Computed values

crystal; space group; case; method; mean atomic volume [Å³ per atom]; expt.
tetragonal BaTiO3; -; -1.2% uniaxial strain along [110]; DFT (PBEsol); 13; unstrained BaTiO3 (P4mm): volume = 12.81 Å³/atom (298 K, diffraction)
BaMoSe4; I41/a; -; PET-OMAD-S (machine-learned potential); 30; -
ordered NiSi0.25Ge0.75; Pm; -0.8% biaxial strain in the (100) plane; MACE-MPA-0 (machine-learned potential); 13; -
LaScO3; C2/m; at 6 GPa; DFT (PBE); 14; LaScO3 (Pnma) at ambient pressure: volume = 13.31 Å³/atom (diffraction)
Al3P2As; P3m1; -; DFT-LDA; 21; -
RuGe; F-43m; -; DFT (PBEsol); 20; -
HfNbRe2; C2/m; -; r2SCAN meta-GGA; 17; -
TiVGe2; Pmmm; at 1.5 GPa; DFT (PBEsol); 15; -
ScAl3O6; R3; -1.5% biaxial strain in the (0001) plane; DFT-LDA; 9; -
Pt3PdGe2Si2; Pm; +1.6% uniaxial strain along [001]; PET-MAD-S 1.6 (machine-learned potential); 16; -
ordered Cd0.5Zn0.5O; P3m1; -0.5% biaxial strain in the (0001) plane; SevenNet-0 (machine-learned potential); 15; -
Zn3InAlO6; R3m; -; r2SCAN meta-GGA; 11; -
CdSSe4; Pmn2_1; -; MACE-MPA-0+D3(BJ) (machine-learned potential); 31; -
ZrNbCN; P4/mmm; -; r2SCAN meta-GGA; 12; -
Au2CdGeSe4; I-42m; -; DFT-LDA; 26; -
CuPt-ordered InP0.5As0.5; R3m; +1% biaxial strain in the (0001) plane; PET-OMat-S (machine-learned potential); 28; -